Calculations on tetragonal CsIF (I4/mmm) with r²SCAN+rVV10 yield a calculated minimum direct band gap of 2.399 eV.
Calculations on tetragonal Ca4BaTe5 (I4/mmm) (with the lattice vectors of Ca4PbTe5) with DD-RSH-CAM yield a calculated minimum direct band gap of 2.318 eV.
With DD-RSH-CAM, we obtain for monoclinic GaAl3P3As (Pm) a calculated minimum direct band gap of 2.377 eV.
Calculations on tetragonal SbTaO4 (I41/a) with GW (G0W0 from HSE06) yield a calculated minimum direct band gap of 3.952 eV. Experiment gives SbTaO4 (Pna21) a band gap of 3.7 eV (powder, diffuse reflectance).
With PBEsol+D3, we obtain for monoclinic Na2Ga2OSe3 (C2) (-0.5% [010] uniaxial strain) a calculated minimum direct band gap of 1.914 eV.
Calculations on cubic Pb2AlNbO6 (Fm-3m) with hybrid DFT (HSE06) yield a calculated minimum direct band gap of 3.744 eV and a hole effective mass (harmonic mean over directions) of 0.424 m_e.
Calculations on CsGaTe2 (C2/c) (on the lattice of CsGaSe2) with hybrid DFT (HSE06) yield a calculated minimum direct band gap of 2.023 eV.
With DD-RSH-CAM, we obtain for hexagonal YTlSe2 (P63/mmc) a calculated minimum direct band gap of 2.944 eV.